Computed values

[r²SCAN+rVV10] tetragonal Cs₃Bi₂Sb₅ [P4₁]: mass density = 5.10 g/cm^3, energy of cohesion = 2.50 eV/atom
[phonons alone in r²SCAN, at 300 K] orthorhombic CoNi₂Si₆ [Immm], spin-orbit: if heavy: r2SCAN electron-phonon resistivity at room temperature, SOC-corrected where applicable = 5.90 μΩ cm, electron mean free path at room temperature = 33.1 nm
[r²SCAN+rVV10] hexagonal Be₄GeTe₅ [P6₃mc]: calculated Eg^dir = 1.90 eV
[r²SCAN+U] monoclinic Na₃MgFe₂(PO₄)₃ [C2/c]: mass density = 3.45 g/cm^3
[HSE06 hybrid DFT] tetragonal KBeBAs₂ [I-4m2]: calculated E_gap = 0.3 eV
[r²SCAN+D4] rhombohedral W₂Si₃As₃SeS₃ [R3]: formation energy from the elements = -0.5 eV/atom
[r²SCAN+rVV10] Ca2YS3 [P-3m1]: bulk elastic modulus = 75 GPa
[Boltzmann equation in the hybrid HSE06] zinc blende BeTe, temperature: 300: orientationally averaged κph at room temperature from the BTE with HSE06 force constants = 87.16 W/m-K, LTC in the most thermally resistive direction at room temperature from the phonon Boltzmann equation at the HSE06 level = 87.16 W/m-K, ratio of κL along the most conductive direction to that along the least conductive at room temperature (Boltzmann transport, HSE06) = 1.00, mean relative phonon linewidth at room temperature (BTE, HSE06) = 0.18 %, wave-like tunneling fraction of κL at room temperature from the Boltzmann transport equation with HSE06 = 0.24 %
[HSE06 hybrid DFT] InGa3N4 [I-42m]: net magnetization = 0.0 μ_B/atom
[ensemble Monte Carlo (on r²SCAN's valleys corrected by HSE06, with an input set by hand)] CdSiSe2S [C2221], bands: hse06, direction: fastest, kelvin: 300, field: 100, length: 50, height: 0.22 (remark: with an input chosen by hand): transient electron drift velocity averaged over the initial 50 nm at 100 kV/cm = 0.83 10⁷ cm/s, electron drift mobility in the field direction from Monte Carlo simulation = 270 cm²/Vs
[r2SCAN meta-GGA] tetragonal ZrNbSn [I4/mmm]: shear modulus μ = 47 GPa, elastic modulus (E) = 125 GPa
[r2SCAN meta-GGA] cubic CaNiH₃ [Pm-3m], (210) surface, no spin: E_surf = 1.1 J m-2
[r2SCAN meta-GGA] LuYCo4 [P-3m1], no spin: cell volume per atom = 14 Å³ per atom
[r2SCAN meta-GGA] Sc2HfIr3 [Cmmm]: formation energy from the elements = -1.1 eV/atom
[r2SCAN meta-GGA] cubic Zr₃Ti₂MoN [Fd-3m] (remark: the magnetic order is undecided): highest magnetic moment on any atom = 0.14 μB, magnetization = 0.05 T, magnitude of the spin polarization at the Fermi level = 29 %, energy by which FM order is favored over the best competing order = 3 meV per magnetic atom
[G0W0 with spin-orbit coupling] orthorhombic AlGe₂AsO₈ [Immm]: calculated E_gap = 4.0 eV
[HSE06 hybrid DFT] tetragonal AgMg₂AlTe₄ [I-4]: cell volume per atom = 32 Å³ per atom
[r2SCAN meta-GGA] hexagonal Tb₂Ni₆InAl₉ [P6/mmm]: ρ(300 K) for 8 nm × 8 nm wire from r2SCAN = 13.0 μΩ cm
[r2SCAN meta-GGA] orthorhombic ErCoGa [Pnma]: shear modulus μ = 48 GPa, elastic modulus (E) = 122 GPa
[r2SCAN meta-GGA] monoclinic HfSnO₄ [P2₁/c], (10-1) surface: E_surf = 1.6 J m-2
[an independent-particle absorption spectrum (r²SCAN, shifted to HSE06's gap)] orthorhombic LuNbO₃ [Amm2]: calculated blueshift of the optical absorption onset from the electronic band gap = 0.04 eV, Δn(589 nm) = 1.161, refractive index at 589 nm = 2.91
[r²SCAN+rVV10] monoclinic Tl₂SiTe₂Se [P2₁/c]: formation energy from the elements = -0.4 eV/atom
[r2SCAN meta-GGA] cubic VW₃ [Pm-3n], (110) surface: E_surf = 3.5 J m-2
[HSE06 hybrid DFT] monoclinic NaNi₂O₄ [P2₁/m], temperature: 300: 4ph share of the total scattering rate of heat-carrying phonons at room temperature (HSE06 phonon BTE) = 10.4 %, κ-weighted median phonon MFP (HSE06, BTE, 300 K) = 15.8 nm
[r2SCAN meta-GGA] orthorhombic Cs₄NiPdBiP₃ [Amm2]: formation energy from the elements = -0.6 eV/atom
[HSE06 hybrid DFT] tetragonal PbTh₃O₈ [P4/nbm]: cell volume per atom = 14 Å³ per atom
[r2SCAN meta-GGA] monoclinic Pt₅SbSe₃ [Pc]: formation energy from the elements = -0.3 eV/atom
[r2SCAN meta-GGA] cubic HfO₂ [Fm-3m]: calculated E_gap = 4.3 eV; vs measured: HfO2 (monoclinic, P21/c): band gap 5.31 eV (powder, 300 K, diffuse reflectance)
[r2SCAN meta-GGA] monoclinic CaP₂N₄ [P2₁]: formation energy from the elements = -1.0 eV/atom
[Boltzmann equation in r²SCAN+U] orthorhombic BaCuO₂ [Cmcm]: coherence fraction κC/κL at room temperature (r2SCAN+U, BTE) = 3.37 %, mean relative phonon linewidth at room temperature (BTE, r2SCAN+U) = 2.46 %
[HSE06 hybrid DFT] tetragonal CuAu₂NbTe₄ [P-42m]: calculated E_gap = 1.3 eV
[r2SCAN meta-GGA] orthorhombic NdCrB₄ [Pbam], (010) surface: vacuum work function = 3.7 eV